Simulation summary

Experimentally, CrTe2 (P-3m1) has a saturation moment per atom of 0.5667 μB. When 1T-CrTe2 (P-3m1, #164) is calculated with vdW-DF-cx (remark: the magnetic order is undecided), the largest atomic magnetic moment is 2.65 μB, the magnetization is 0.38 T, the absolute spin polarisation at the Fermi level is 48 % and the energetic preference for ferromagnetism over the lowest-lying alternative ordering is 4 meV per magnetic atom. We ran r2SCAN+rVV10 on (NO2)8Ir(AsF6)7F6 (P-1) and found that its enthalpy of formation is -1.64 eV atom⁻¹. We ran r²SCAN on Y3O (R-3c) and found that its bulk modulus B is 71 GPa. When the (110) surface of Mo3Al2C (P4132) is calculated with RPBE, the RPBE E_ads(N2, molecular) is -0.68 eV. We ran r2SCAN+rVV10 on La2SbN (P4/nmm, #129) and found that its ρ is 6.40 g/cc, its ΔE vs. competing phases is -39 meV atom⁻¹ and its energy of cohesion is 5.62 eV atom⁻¹. When InZr6N4 (Cmcm, #63) (face: (1 3 0), rich: N) is calculated with LDA, the γ_(130) (most stable termination, N-rich limit) is 1.69 J/m2 and the WF of the (130) termination with the lowest surface energy at the N-rich chemical potential limit is 3.54 eV. We ran the study of adsorption in BEEF-vdW (on RPBE's structures) on the (001) surface of Hf3ZrO (Cm) and found that its BEEF-vdW ensemble spread of the H* binding energy is 0.08 eV. We ran r²SCAN on Rb2AgVTe4 (Fddd, #70) and found that its ρ is 4.66 g/cc, its ΔE vs. competing phases is 16 meV atom⁻¹ and its energy of cohesion is 3.00 eV atom⁻¹. We ran r2SCAN+rVV10 on Mg2Cd2Te3Se(0 1 0) surface (Cm, #8) and found that its E_surf is 0.44 J/m2. We ran r²SCAN on TiFe31Pd32 (I4/mmm) and found that its theoretical bandgap energy is 0.00 eV. When AgCd2GaS4 (I-42m, #121) is calculated with r²SCAN, the bulk modulus B is 64 GPa. We ran r²SCAN on double perovskite Sr2CaWO6 (P2_1/c, #14) and found that its net spin moment is 0.00 Bohr magnetons per atom. We ran r²SCAN on Sc3PdCu8 (P3m1, #156) and found that its V/N is 14.1 Å3/atom. When Mg2MnF6(11-22) surface (P-31m, #162) is calculated with r2SCAN+U, the E_surf is 0.72 J/m2. We ran r²SCAN on Mn5GeSi2 (Cmcm, #63) and found that its theoretical bandgap energy is 0.00 eV. We ran r²SCAN on Fe5NiGa6 (Cmmm, #65) and found that its ρ is 8.19 g/cc, its ΔE vs. competing phases is 69 meV atom⁻¹, its energy of cohesion is 3.86 eV atom⁻¹ and its electronic DOS g(E_F) is 0.32 per eV per atom. We ran r²SCAN on Ge3As2P (C2/m) and found that its electronic dielectric permittivity ε_el (r2SCAN meta-GGA) is 10.22. We ran the study of adsorption in BEEF-vdW (on RPBE's structures) on MoSi2-type Hf2Cu(0 0 1) surface and found that its BEEF-vdW uncertainty in the adsorption energy of OH is 0.28 eV, its BEEF-vdW ensemble spread of the Cl* binding energy is 0.17 eV and its BEEF-vdW error estimate for the adsorption energy of Cl relative to that of OH is 0.15 eV. We ran HSE06 on GeTe7S8O32 (P1, #1) and found that its theoretical bandgap energy is 4.23 eV. When Na3Ba9Pd2 (P-3m1) is calculated with r²SCAN, the enthalpy of formation is -0.20 eV atom⁻¹. When ScMnPt2 (I4/mmm) is calculated with r²SCAN, the net spin moment is 1.15 Bohr magnetons per atom. We ran r2SCAN+rVV10 on HgSnS (P2_1/m, #11) and found that its elongation of the equilibrium morphology is 1.62, its flatness of the Wulff construction is 1.04, its Wulff area fraction of the main facet family is 25 %, its average surface energy of the equilibrium crystal shape is 0.293 J/m2, its E_f of a 5 nm nanoparticle is -0.190 eV atom⁻¹ and its sphericity (Wulff construction) is 0.91. We ran HSE06, as a correction to r2SCAN+rVV10 on the (100) surface of TiGeO4 (Cmmm) and found that its IP_HSE06 is 8.65 eV and its hybrid-functional (HSE06) electron affinity at the most stable facet is 5.73 eV. We ran r²SCAN on La2Bi (I4/mmm, #139) and found that its largest atomic magnetic moment is 0.28 μB, its magnetization is 0.11 T, its absolute spin polarisation at the Fermi level is 14 % and its energetic preference for ferromagnetism over the lowest-lying alternative ordering is 6 meV per magnetic atom. When CuFeO3 (C2/m) is calculated with r2SCAN+U, the ρ is 4.48 g/cc, the ΔE vs. competing phases is 156 meV atom⁻¹ and the electronic DOS g(E_F) is 0.11 per eV per atom. We ran r2SCAN with independent particles and HSE06's gap on monoclinic SrNb2O6 (gap: HSE06, wavelength: 589, thickness: 500) and found that its difference in optical absorption threshold between polarizations is 0.28 eV, its α at λ = 589 nm is 0.00 per μm, its photovoltaic efficiency limit for an absorber thickness of 500 nm is 0.0 %, its high-frequency dielectric constant ε_∞ in the independent-particle approximation is 4.55 and its Abbe's number is 25.9. We ran HSE06 on Pr7ZrNi8Bi8 (F-43m, #216) and found that its enthalpy of formation is -0.78 eV atom⁻¹. When AlSiSe (R-3m) is calculated with r2SCAN+rVV10, the modulus of rigidity (G) is 24 GPa and the Young's modulus E is 60 GPa. When Be8Al8MoSi7N24 (P1, #1) is calculated with r²SCAN, the modulus of rigidity (G) is 146 GPa and the Young's modulus E is 359 GPa. When Y7Cu2Te2 (Imm2, #44) is calculated with r²SCAN, the ρ is 5.56 g/cc, the ΔE vs. competing phases is -5 meV atom⁻¹, the energy of cohesion is 4.42 eV atom⁻¹ and the electronic DOS g(E_F) is 0.64 per eV per atom. We ran r²SCAN on Ba2InSbTe5 (Pnma, #62) and found that its modulus of rigidity (G) is 15 GPa and its Young's modulus E is 40 GPa. We ran r²SCAN on Dy3Rh2Ga9 (Immm) and found that its modulus of rigidity (G) is 68 GPa and its Young's modulus E is 170 GPa.